First-principles data

spinel silicon nitride, -0.8% (110) biaxial strain by r²SCAN -> computed minimum direct band gap 3.959 eV [lab value: unstrained Si3N4 (γ, spinel, Fd-3m): band gap = 5.05 eV (direct)]
Mo1 S8 Ta2 W1 (No. 156), pressure: 1 GPa by PBE+D3(BJ) -> lattice constant a 3.217 Å, c lattice constant 23.76 Å, D<sub>calc</sub> 7.003 g/cm3, mean NN distance 2.430 Å, minimum first-shell distance around Ta 2.444 Å, longest Ta–X distance (X = first-shell neighbor) 2.449 Å
In2PF (P4/nmm) by SevenNet-l3i5 (machine-learned potential) -> bulk modulus B<sub>0</sub> 49 GPa
H4 Na2 Pt1 (No. 139), -3% (100) biaxial strain by PBEsol (remark: doubtful) -> directionally averaged hole effective mass (harmonic mean) 1.893 m_0
palmierite-type strontium orthovanadate, uniaxial strain ε = +2.4% along [0001] by PBEsol -> cell volume per atom 14.0 Å³ per atom [lab value: unstrained Sr3V2O8 (R-3m): volume = 14.10 Å³/atom (diffraction)]
Al1 As2 In2 P1 (No. 8) by PBE+D3(BJ) -> electron effective mass m* 0.06 m_0
As2 Ga3 Sb1 (No. 44) by revPBE+D3(BJ) (remark: without LO-TO splitting) -> maximum zone-center phonon frequency (no LO-TO splitting) 272 cm-1
TiSiC2 (P63mc) by MACE-MPA-0 (machine-learned potential) -> Hill shear modulus 56.73 GPa, VRH Young's modulus 149.3 GPa, elastic stiffness constant C<sub>11</sub> 293.3 GPa, elastic stiffness constant C<sub>12</sub> 135.0 GPa, elastic stiffness constant C<sub>13</sub> 114.1 GPa, elastic stiffness constant C<sub>33</sub> 112.5 GPa
Cd1 Cs1 N2 Y1 (No. 115) by AM05 -> cell volume per atom 24.3 Å³ per atom
ferroelectric LiNbO3 (R3c), -3% uniaxial strain along [1-100] by r²SCAN -> mean lateral strain ε<sub>lat</sub> 0.717 %
tantalum pentoxide (No. 59) by PBEsol -> computed minimum direct band gap 2.832 eV [lab value: Ta2O5 (Amm2): band gap = 4.0 eV (powder, diffuse reflectance)]
AgCuIn4 (I422), +3% uniaxial strain along [001] by LDA (remark: doubtful) -> σ (uniaxial, tension positive) 0.804 GPa